## L12 Fe₃Ga, -1% [110] uniaxial strain
PBEsol results
average volume per atom: 11.6 Å³ per atom
experiment: unstrained Fe3Ga (Pm-3m): volume = 12.45 Å³/atom (diffraction)

## PN₂Cl₅ [P1], at 1.5 GPa
rev-vdW-DF2 results
calculated band-gap energy: 2.37 eV

## Sc2Hf2CoIrCu2 [P-4m2], +4.5% biaxial strain in the (100) plane
PBEsol results
calculated band-gap energy: 0.00 eV

## Pt₄Ag₃ [I4/mmm]
SevenNet-l3i5 (machine-learned potential) results
GH: 38.81 GPa
Young's modulus (Voigt–Reuss–Hill average): 108.6 GPa
C11: 296.9 GPa
C12: 106.3 GPa
C13: 152.4 GPa
C33: 207.3 GPa

## Sr₂MoCdO₆ [Fm-3m]
SevenNet-l3i5 (machine-learned potential) results
average volume per atom: 14.5 Å³ per atom

## MoSiO₂ [P3m1], at 4 GPa
r2SCAN+rVV10 results
density of states within about 0.2 eV of the Fermi energy: 0.289 states/eV per atom
average vF: 6.086 10⁵ m/s

## CdRhCo₂C [P4/mmm]
SevenNet-0 (machine-learned potential) results
C44: 38.06 GPa
Poisson's ratio (Voigt–Reuss–Hill average): 0.344
longitudinal sound speed in the polycrystalline material: 5.335 km s⁻¹
transverse elastic wave velocity in the polycrystal: 2.601 km s⁻¹
Debye temperature ΘD from the average sound velocity: 379.2 K

## Ar [Fm-3m], at 4 GPa
HSE06+D3 results
bulk modulus B0: 23 GPa
experiment: Ar (solid, Fm-3m) at ambient pressure: bulk modulus = 2.7 GPa (temperature above 0 K)